Simulation summary

| Crystal | Symmetry | Functional | Remark | Mean atomic volume [Å^3/atom] | observed |
|---|---|---|---|---|---|
| trigonal Cd₂HgSe₂S | No. 156 | DFT-PBEsol | - | 27 | - |
| orthorhombic MoSSe | No. 44 | PBE+D3(BJ) | - | 19 | - |
| zinc-blende Sn₀.₅Ge₀.₅ | - | DFT-PBE | - | 30 | - |
| hexagonal In₂CO | No. 187 | PET-OMAD-S (machine-learned potential) | - | 15 | - |
| monoclinic LaYTa₂O₈ (lanthanum yttrium tantalum oxide) | No. 5 | DFT-PBEsol | - | 13 | - |
| tetragonal ordered HgSe₀.₅S₀.₅ | No. 115 | DFT (LDA) | - | 26 | - |
| cubic lanthanum hexaboride | No. 221 | DFT-PBE | - | 10 | volume = 10.26 Å³/atom (diffraction) |
| rhombohedral Ba₂SrZr₂Nb₂O₁₂ | No. 166 | DFT-PBEsol | - | 14 | - |
| rhombohedral Zr₂GeSi₃N₈ | No. 160 | PET-MAD-S 1.6 (machine-learned potential) | - | 10 | - |
| tetragonal Pd₅PtZnAl intermetallic | No. 123 | PET-OMat-S (machine-learned potential) | - | 15 | - |
| orthorhombic nickel monogermanide | No. 62 | DFT-PBE | - | 14 | volume = 13.40 Å³/atom (diffraction) |
| Ti3Sn | Pm-3m | DFT-PBE | - | 18 | - |
| Hg | Im-3m | MACE-MPA-0 (machine-learned potential) | - | 30 | Hg (P21/c): volume = 45.13 Å³/atom (diffraction) |
| CuAu-ordered Al₀.₅Ga₀.₅N | - | PET-MAD-S 1.6 (machine-learned potential) | - | 11 | - |
| monoclinic PtCu₂Al₂ intermetallic | No. 12 | EAM (force field) | - | 14 | - |
| hexagonal Ta₂VN₃ (tantalum vanadium nitride) | No. 174 | DFT-PBEsol | - | 10 | - |
| zinc-blende indium monoarsenide | - | r2SCAN+D3(BJ) | - | 28 | volume = 27.79 Å³/atom (diffraction) |
| trigonal Si₄C₃Sn | No. 156 | DFT-PBE | - | 14 | - |
| Li4H3O3Cl | P21/m | DFT-PBEsol | - | 11 | - |
| tetragonal CoAgAl₂ intermetallic | No. 123 | DFT-PBEsol | - | 14 | - |
| monoclinic YCI | No. 12 | r2SCAN+rVV10 | - | 25 | volume = 24.03 Å³/atom (diffraction) |
| tetragonal NaBaIn₂GaP₄ | No. 111 | PET-MAD-S 1.6 (machine-learned potential) | - | 28 | - |
| ferroelectric lithium metaniobate | No. 161 | CHGNet 0.3.0 (machine-learned potential) | - | 11 | volume = 10.62 Å³/atom (293 K, diffraction) |
| monoclinic ZrSnS₂Se₂ | No. 6 | PBE+D3(BJ) | - | 24 | - |
| monoclinic Mg₂SnGeO₆ | No. 8 | MACE-MPA-0 (machine-learned potential) | - | 12 | - |
| orthorhombic MgGeN2 | Pna21 | DFT-PBE | - | 12 | - |
| rhombohedral AlCu intermetallic | No. 166 | DFT-PBEsol | - | 13 | AlCu (C2/m): volume = 14.03 Å³/atom (diffraction) |
| tetragonal lanthanum silver oxysulfide | No. 129 | PET-OMAD-S (machine-learned potential) | - | 18 | volume = 18.74 Å³/atom (diffraction) |
| PtPdSi2 | Pmn21 | DFT-PBEsol | - | 15 | - |
| LiNS3 | R-3c | DFT (LDA) | - | 15 | - |
| beta-cesium trichlorochromate(II) | - | MACE-MPA-0 (machine-learned potential) | not the ground state | 30 | CsCrCl3 (P63mc): volume = 28.38 Å³/atom (diffraction) |
| SnGe2 | P3m1 | DFT-PBEsol | - | 27 | - |